## FeNiCu2 (I-4m2, #119)
DFT (LDA) results
bulk modulus: 211 GPa

## Y5AsSe4 (Immm, #71)
MACE-MPA-0 (machine-learned potential) results
volume: 24.2 Å³ per atom

## Rh8Cu (I4/mmm, #139)
WC results
computed band gap: 0.00 eV

## TbPtC2 (Amm2, #38), uniaxially strained by +2% along [100]
hybrid DFT (HSE06) results
computed band gap: 0.00 eV

## AuTlCl4 (C2/m, #12)
DFT (LDA) results
remark: doubtful
hole mass (harmonic mean over directions): 1.544 m_e

## Ti2MoCo (Fm-3m, #225)
AM05 results
remark: doubtful: it includes the strain energy of another functional's geometry
energy of formation: -0.25 eV per atom

## 27H-SiC (P3m1), +1% uniaxial strain along [11-20]
EDIP (force field) results
volume: 10.4 Å³ per atom
experimental value: unstrained SiC (24-layer polytype, R3m): volume 10.37 Å³/atom (diffraction)

## Cr6FeCo5 (Immm, #71)
PBEsol+DMFT results
largest lasting moment of a d shell in the paramagnet: 1.667 μB
largest instantaneous moment of a d shell: 2.591 μB
mass enhancement of the quasiparticles: 3.135

## Hf4TiS5Se5 (P3m1, #156), +2% equibiaxial strain in (0001)
rVV10 results
energy relative to the unstrained cell: 8.104 meV/atom
mean in-plane stress, positive in tension: 2.669 GPa

## TaRu2Al5 (I4/mmm)
MACE-MPA-0 (machine-learned potential) results
elastic constant C44: 97.94 GPa
Poisson's ratio (Hill average): 0.269
longitudinal speed of sound in a polycrystal: 6.095 km/s
transverse speed of sound in a polycrystal: 3.429 km/s
elastic Debye temperature: 460.2 K

## In4AlP4Sb (Imm2, #44)
DFT (PBEsol) results
remark: doubtful: the gap is so narrow that the bands may be inverted
mean electron mass: 0.05 electron masses

## CsMg3ZnBiAs2 (Pmm2, #25)
TPSS results
hole mass (harmonic mean over directions): 0.261 m_e